Computed values

formula & space group & system & functional & remark & result & experimental value \\
\hline
tetragonal AgAu$_{8}$ & I4/mmm & uniaxial strain ∥ [110]: -1% & r2SCAN meta-GGA & doubtful: the k-mesh, or the interpolation on it, may be too coarse & lattice constant a 10.43 Å; lattice constant c 2.912 Å; mean distance to the nearest neighbour 2.838 Å; shortest distance from Au to its first shell of neighbours 2.835 Å; longest distance from Au to its first shell of neighbours 2.912 Å; mean transverse strain 0.284 % & - \\
tetragonal Sn$_{3}$SeTe$_{2}$ & I4/mmm & - & WC & - & energy of formation -0.37 eV per atom & - \\
A7 phosphorus & - & ε$_{biax}$ = -2% in the (0001) plane & MS-B86bl & - & density of states within about 0.2 eV of the Fermi level 0.184 states/eV per atom; mean Fermi velocity 7.032 10⁵ m/s & - \\
orthorhombic Pd$_{4}$NbTa & Cmmm & ε$_{biax}$ = +2% in the (001) plane & BEEF-vdW & - & density of states within about 0.2 eV of the Fermi level 0.720 states/eV per atom & - \\
Cd4S2SeTe & C2 & - & r2SCAN meta-GGA & - & mean electron mass 0.11 electron masses & - \\
tetragonal Ta$_{2}$Y$_{3}$N$_{5}$O$_{2}$ & I4/mmm & at 5 gigapascals & DFT (PBEsol) & doubtful: the gap is so narrow that the bands may be inverted & hole mass (harmonic mean over directions) 0.147 m_e & - \\
SrAgAl3Ga3 & P4mm & - & r2SCAN meta-GGA & - & volume 20.3 Å³ per atom & - \\
Cd5MgS5Te & P3m1 & - & M08-HX & - & computed band gap 2.90 eV & - \\
Ti4MnCu3 & P4/mmm & - & r2SCAN+rVV10 & doubtful: it includes the strain energy of another functional's geometry & energy of formation -0.13 eV per atom & - \\
tetragonal LiO$_{2}$Br & P4$_{2}$/ncm & ε$_{biax}$ = +1.2% in the (001) plane & rev-vdW-DF2 & - & computed band gap 1.35 eV & - \\
4Hb-tantalum disulfide & - & ε$_{biax}$ = +1% in the (0001) plane & rev-vdW-DF2 & - & volume 19.3 Å³ per atom & unstrained TaS2 (Fmm2): volume 35.06 Å³/atom (diffraction) \\
orthorhombic Pt$_{3}$Co & Cmmm & - & DFT (PBEsol) & doubtful & magnetocrystalline anisotropy (positive for an easy axis) 0.044 meV/atom; magnetocrystalline anisotropy per volume (positive for an easy axis) 0.502 MJ/m³ & Pt3Co (phase not stated): magnetic anisotropy constant 0.38 MJ/m³ (uniaxial perpendicular Ku, polycrystalline MBE film grown on silica at 300 C) \\